First-principles data

Within DFT (r2SCAN), SrCuZnF7 [Pnma] is found to have a ΔE_f of -2.7 eV/atom. The (110) surface of La3Fe4Sn13 [Pm-3n] was studied in DFT (r2SCAN), where its WF equals 4.0 eV. Zr2WSe7 [P21/m] was studied in r2SCAN+rVV10, where its ΔE_f equals -1.1 eV/atom. Ba2CuSe3 [Immm] was studied in DFT (r2SCAN), where its atomic volume equals 30 Å3/atom. MgNiZrO4 [P4122] was studied in r2SCAN+U, where its maximum local moment m_max equals 1.69 μB, its volume magnetization μ_0M equals 0.00 T and its energetic preference for ferromagnetism over the lowest-lying alternative ordering equals -2 meV per magnetic atom. Within PBEsol+DMFT at 600 K with a fixed double counting, MnCo3Ga12 [Amm2] (double counting: fixed, bands: pbesol, kelvin: 600) is found to have a relative DMFT spectral weight of the magnetic ions at the poorer gap edge (taken as 0 for no gap or a gap set by a wide band) of 0.00 %. Within DFT (r2SCAN), MgRh3 [Imm2] is found to have a net magnetic moment μ of 0.0 Bohr magnetons per atom. Within DFT (r2SCAN), ThWN3 [Pnma] is found to have an atomic volume of 13 Å3/atom. a (100)-oriented Cu3ZnTe4 surface [Cm] was studied in r2SCAN+rVV10, where its surface energy equals 0.5 J/m2. YHf3N3 [P21/m] was studied in DFT (r2SCAN), where its computed E_gap equals 0.0 eV. Within DFT (HSE06), Cu2ScO4 [C2/c] is found to have a HSE06 starting-point band gap for G0W0 of 1.98 eV. Within DFT (r2SCAN), CuHfO3 [Cc] is found to have a computed E_gap of 1.0 eV. Within DFT (r2SCAN), V5Co2 [I4/mmm] is found to have a ΔE_f of -0.1 eV/atom. Within r2SCAN+rVV10, CuRuO5 [P2/m] is found to have a ΔE_f of -0.8 eV/atom. CoSi2Bi [P-3m1] (spin-unpolarized) was studied in r2SCAN+rVV10, where its atomic volume equals 18 Å3/atom. Within r2SCAN+rVV10, LaSnTaO6 [Pna21] is found to have an atomic volume of 13 Å3/atom. NaCaP [P4/nmm] was studied in the relaxation of a second structure type (r2SCAN), where its change in DFT band gap on going to the half-Heusler structure equals 0.42 eV and its relative change in volume on going to the half-Heusler phase equals 12.4 %. Within DFT (r2SCAN), Sr4CoN3 [C2/m] is found to have a maximum local moment m_max of 1.98 μB, a volume magnetization μ_0M of 0.00 T, an unsigned degree of spin polarisation at E_F of 0.00 % and an energetic preference for ferromagnetism over the lowest-lying alternative ordering of -6 meV per magnetic atom. Within DFT (r2SCAN), In2GaAlAs4 [I-4] is found to have a bulk modulus K of 65 GPa. Within DFT (r2SCAN), a (211)-oriented CdTeO2F2 surface [I41md] is found to have a surface energy of 0.3 J/m2. Within DFT (r2SCAN), Co2BeZn [P-6m2] is found to have an atomic volume of 11 Å3/atom. Within DFT (r2SCAN), Ra2PtO2 [I4/mmm] is found to have a net magnetic moment μ of 0.0 Bohr magnetons per atom. Within r2SCAN+rVV10, Bi3O2SeSCl [P4/nmm] is found to have a bulk modulus K of 66 GPa. Within DFT (r2SCAN), CsOsO4 [I41/a] (remark: the magnetic order is undecided) is found to have a maximum local moment m_max of 0.32 μB, a volume magnetization μ_0M of 0.09 T and an energetic preference for ferromagnetism over the lowest-lying alternative ordering of 0.0 meV per magnetic atom. Within hybrid DFT (HSE06), RhOF [Pmn21] is found to have a computed minimum vertical gap between the valence and conduction bands of 2.26 eV. AgCuCdSiSe4 [I-4] was studied in DFT (r2SCAN), where its computed E_gap equals 0.7 eV. Within r2SCAN+rVV10, Gd2IrO5 [P21/c] is found to have a ΔE_f of -2.7 eV/atom. Sc3AsO6 [R-3] was studied in r2SCAN+rVV10, where its crystallographic density D_x equals 3.89 g/cm^3, its signed distance to the hull of all other phases (positive above) equals 49 meV atom⁻¹ and its atomization energy per atom equals 6.50 eV/atom. MnRhPt [Pmm2] was studied in DFT (r2SCAN), where its crystallographic density D_x equals 13.61 g/cm^3, its atomization energy per atom equals 5.22 eV/atom and its density of states at the Fermi level equals 0.71 per eV per atom. Ba4Mn2As2Te3 [I4/mmm] was studied in r2SCAN+rVV10, where its shear modulus μ equals 23 GPa and its Young's modulus E equals 58 GPa. Within r2SCAN+rVV10, SnNb2O7 [Pnma] is found to have an atomic volume of 12 Å3/atom. BN [F-43m] (compare: structure) was studied in DFT (PBEsol), where its GGA-PBEsol atomic volume equals 5.86 Å3/atom and its PBEsol formation energy equals -1.348 eV/atom. In experiments on BN (F-43m), the volume is 5.91 Å³/atom (diffraction) and the formation enthalpy is -266.1 kJ/mol (cubic (c-BN), 298 K).